LDA predicts that Rb2MnF6 [Fm-3m] (+1.6% biaxial strain in the (111) plane) has a max. atomic spin moment ms of 2.496 μB.
r2SCAN predicts that Mg2TaSb3O12 [No. 35] has a bulk modulus B of 188 GPa.
WC predicts that wurtzite ZnS [P63mc] (started as wurtzite) has a volume of 19.2 Å3/atom. Experimentally, ZnS (P63mc) has a volume of 19.81 Å³/atom (diffraction).
AM05 predicts that 2H-barium manganite [No. 194] (FM state) (remark: doubtful: the gap is so narrow that the bands may be crossed or inverted) has a calculated Eg of 0.09 eV.
PET-OMat-S (machine-learned potential) gives NbCo2Pt [No. 123] (ε_[110] = +1%, uniaxial) a volume of 13.5 Å3/atom.
SevenNet-l3i5 (machine-learned potential) gives ScAl5WO12 [P1] a Hill shear modulus of 73.39 GPa and a Hill-averaged Young's modulus of 193.5 GPa.
PBEsol gives GaTaN2O [No. 12] a volume of 12.0 Å3/atom.
PBE gives AuCu3Sn4 [P2/m] (at 1.5 GPa) a maximum first-shell bond length around tin of 2.847 Å and a volume change of -1.896 %.